compound; symmetry; experiment; theory; G [GPa]; Young's modulus [GPa]
Zr₃NbNi₂; Fd3̄m; -; r²SCAN; 38; 103
CrIr2MoO10; P1; -; r²SCAN; 91; 228
Al₂W₃N₆; P6₃22; -; r²SCAN; 219; 529
Mo3Mn8In; P-4m2; -; r²SCAN; 73; 177
Tc₃Rh; P6₃/mmc; -; r²SCAN; 166; 421
Ti₃W₄C₅; R3̄m; -; r²SCAN; 159.3; 407
Lu2ZnS4; Fd-3m; -; r²SCAN; 35; 92
Mn4OsIr2Ga; P4/mmm; -; r²SCAN; 103; 261
cubic GaV₄S₈; -; -; GGA-PBEsol; 52; 130
γ′-Ni₃Al; Pm3̄m; shear modulus = 77 GPa (γ', polycrystalline average), Young's modulus = 203.1 GPa (cubic L12, ceramic, 300 K); r²SCAN; 102; 261
Na₉Fe₄VMo₅O₂₈; R3m; -; r2SCAN+U; 33; 85
BiGa2OF7; Imm2; -; r²SCAN; 18; 50
ordered Rb₀.₅K₀.₅S; P6̄2m; -; r2SCAN+rVV10; 8; 21
Cu₃Mg₂AlO₈; P4₃32; -; r2SCAN+U; 75; 196
Ti₃CrFe₂N; Fd3̄m; -; r²SCAN; 125; 307
MgGeN₂; R3̄m; -; r²SCAN; 163; 388